r2SCAN predicts that BaCoAuP [P4/nmm, tetragonal] has an average volume per atom of 21 Å³/atom.

r2SCAN gives L12 YbAl3 an average volume per atom of 18 Å³/atom.

r2SCAN predicts that BaCuAg [P-6m2] has an average volume per atom of 27 Å³/atom.

r2SCAN predicts that Sr2MnZn2As2O2 [I4/mmm, tetragonal] has an average volume per atom of 18 Å³/atom.

r2SCAN+rVV10 gives C2H6O6P2Pu [P2_1/c, monoclinic] an average volume per atom of 12 Å³/atom.

r2SCAN gives Cu3Co3Te8 [R-3m] an average volume per atom of 22 Å³/atom.

r2SCAN+rVV10 gives C17H8Br2O3 [C2/c, monoclinic] an average volume per atom of 11 Å³/atom.

r2SCAN+rVV10 predicts that (H3O)C2O2Cl2F·5H2O [P-1] has an average volume per atom of 10 Å³/atom.

r2SCAN+rVV10 predicts that Pu3TeBr7 [P3m1, trigonal] has an average volume per atom of 37 Å³/atom.

r2SCAN gives Li3TlCl6 [R3] an average volume per atom of 21 Å³/atom.

r2SCAN gives Sc3Rh4In [R-3m, rhombohedral] an average volume per atom of 16 Å³/atom.

r2SCAN gives Zr2RuPdSb2 [I-42d, tetragonal] an average volume per atom of 21 Å³/atom.

r2SCAN predicts that ordered Rb1.5K0.5AuH3 [P-3m1, trigonal] has an average volume per atom of 22 Å³/atom.

r2SCAN gives ZrPtIn [P-62c, hexagonal] an average volume per atom of 20 Å³/atom.

r2SCAN predicts that AgIrS2 [P6_3/mmc, hexagonal] has an average volume per atom of 20 Å³/atom.

r2SCAN predicts that Ta8VGa2 [C2/m, monoclinic] has an average volume per atom of 17 Å³/atom.

r2SCAN gives BaTa2F11 [Ibam, orthorhombic] an average volume per atom of 17 Å³/atom.

r2SCAN+rVV10 predicts that Ag2BiCl6 [P4_2/mnm, tetragonal] has an average volume per atom of 26 Å³/atom.

r2SCAN gives Li2MgTl [Fm-3m, cubic] an average volume per atom of 19 Å³/atom. Measurements on Li2MgTl (Fm-3m) find a volume of 19.68 Å³/atom (diffraction).

r2SCAN predicts that Y2Co3Ge4 [Cmce, orthorhombic] has an average volume per atom of 16 Å³/atom.

r2SCAN gives ordered Ba0.5Sr0.5In [P4/mmm, tetragonal] an average volume per atom of 36 Å³/atom.

r2SCAN gives La3AgIn12 [P4/mmm, tetragonal] an average volume per atom of 26 Å³/atom.

r2SCAN gives Ta3W13 [Amm2, orthorhombic] an average volume per atom of 16 Å³/atom.

r2SCAN gives TaFe4Co [F-43m, cubic] an average volume per atom of 13 Å³/atom.

r2SCAN predicts that Co3Al [Pm-3m, cubic] has an average volume per atom of 12 Å³/atom.

r2SCAN predicts that KLi3Cu4F12 [C2/m] has an average volume per atom of 11 Å³/atom.

r2SCAN gives Ba3YGa2O8 [C2/m, monoclinic] an average volume per atom of 16 Å³/atom.

r2SCAN+rVV10 predicts that C8H7N3 [P2_1/c, monoclinic] has an average volume per atom of 9 Å³/atom.

r2SCAN gives Ag4Au8In [Pmm2] an average volume per atom of 19 Å³/atom.

r2SCAN+rVV10 gives La4Te2S3 [Cmce, orthorhombic] an average volume per atom of 28 Å³/atom.

r2SCAN predicts that LuZrSb [I4/mmm, tetragonal] has an average volume per atom of 24 Å³/atom.

r2SCAN predicts that La6Rh2Sn [C2/m, monoclinic] has an average volume per atom of 30 Å³/atom.